Calculated properties

We ran PET-OMAD-S+D3(BJ) (machine-learned potential) on triclinic HgGaBr4 [P-1] (+1.5% biaxial strain in the (001) plane) and found that its energy relative to the unstrained structure is 1.049 meV per atom and its average in-plane stress (σ_xx + σ_yy)/2 (tensile > 0) is 0.376 GPa.
We ran HSE on trigonal CaPb2S3 [P-3m1] and found that its enthalpy of formation is -1.14 eV atom⁻¹.
When tetragonal Y2PdMn3Sn4 [P-4m2] (on the lattice of Y2PdMn3Ga4) is calculated with HSE, the density of states within about 0.2 eV of the Fermi energy is 0.348 states/eV per atom, the electron spin polarization in an energy window around E_F is -14.38 % and the largest atomic spin magnetic moment is 4.255 Bohr magnetons.
We ran r²SCAN on rhombohedral Ta3WS6 [R3] (+2.4% uniaxial strain along [11-20]) and found that its atomic volume is 17.6 Å^3/atom.
When Mg2Fe3In [R-3m] is calculated with DFT-LDA, the enthalpy of formation is 0.15 eV atom⁻¹.
We ran GGA-PBEsol on tetragonal Be2SeS [P-4m2] and found that its atomic volume is 15.5 Å^3/atom.
When rhombohedral IrTe6Br3 [R-3c] is calculated with rev-vdW-DF2, the harmonic average of the effective mass of holes over crystal directions is 0.642 m₀.
When hexagonal Y3Rh2ZnIn3 [P-62m] is calculated with DFT-LDA (remark: doubtful: it includes the strain energy of another functional's geometry), the enthalpy of formation is -0.69 eV atom⁻¹.
We ran optB88-vdW on La2Ni4CuSi3 [P-4m2] (-1.5% biaxial strain in the (110) plane, other dimensions held) and found that its density of states within about 0.2 eV of the Fermi energy is 0.677 states/eV per atom.
When AlB2-type chromium diboride is calculated with DFT-LDA, the atomic volume is 7.2 Å^3/atom. As measured, CrB2 (P6/mmm) has a volume of 7.82 Å³/atom (diffraction).
We ran EAM (force field) on Ag2Al [C2/c] and found that its atomic volume is 17.0 Å^3/atom.
When SrSiF [R-3m] is calculated with r²SCAN, the harmonic average of the effective mass of holes over crystal directions is 1.060 m₀, the Hill-averaged shear modulus G_H is 41.79 GPa, the modulus of elasticity (Hill average) is 103.4 GPa, the Poisson's ratio from the Hill-averaged bulk and shear moduli is 0.237 and the aggregate compressional wave velocity V_P is 5.716 km/s.
When cubic Sr2NiTaO6 [Fm-3m] is calculated with SCAN, the magnetization M is 0.10 μB per atom.
We ran revM06 on Ba2SrWS6 [C2/m] and found that its calculated minimum direct band gap is 2.625 eV.
When hexagonal ZnPbTi4N2 [P-6m2] (+1.6% biaxial strain in the (0001) plane, other dimensions held) is calculated with GGA-PBEsol, the calculated E_gap is 0.00 eV.
When 2H-strontium nickelate (+3% uniaxial strain along [1-100], other dimensions held) is calculated with GGA-PBEsol, the energy relative to the unstrained structure is 5.569 meV per atom and the uniaxial normal stress (compression negative) is 4.863 GPa.
We ran PET-OMat-S (machine-learned potential) on Co4InNi [P-6m2] and found that its minimum optical phonon frequency ω_min at the Γ point (imaginary modes negative) is 60.21 cm⁻¹.
We ran optB86b-vdW on monoclinic Mn2Fe5Pd3 [P2/m] (remark: doubtful) and found that its magnetization M is 0.91 μB per atom.
When orthorhombic Cd2SbPO6 [Cmcm] is calculated with PET-OMat-S (machine-learned potential) (remark: without LO-TO splitting), the highest-frequency Γ mode without LO–TO splitting is 1090 cm⁻¹.
We ran r²SCAN on orthorhombic NbIr [Pmma] (remark: doubtful: two programs disagree under PBEsol) and found that its refractive index n (λ = 589 nm) is 3.793.
We ran r²SCAN on trigonal Al3B3Sb4As2 [P3m1] (-0.8% biaxial strain in the (0001) plane) and found that its atomic volume is 21.6 Å^3/atom.
We ran AM05 on tetragonal PdInSn [P4mm] (at 4 GPa) and found that its calculated E_gap is 0.00 eV.
When hexagonal UFeSn [P-62m] is calculated with TM (remark: doubtful), the density of states within about 0.2 eV of the Fermi energy is 1.169 states/eV per atom, the electron spin polarization in an energy window around E_F is 67.81 % and the largest atomic spin magnetic moment is 2.010 Bohr magnetons.
When tetragonal CaPt2ZnGa [P4/nmm] is calculated with GGA-PBEsol, the enthalpy of formation is -0.79 eV atom⁻¹.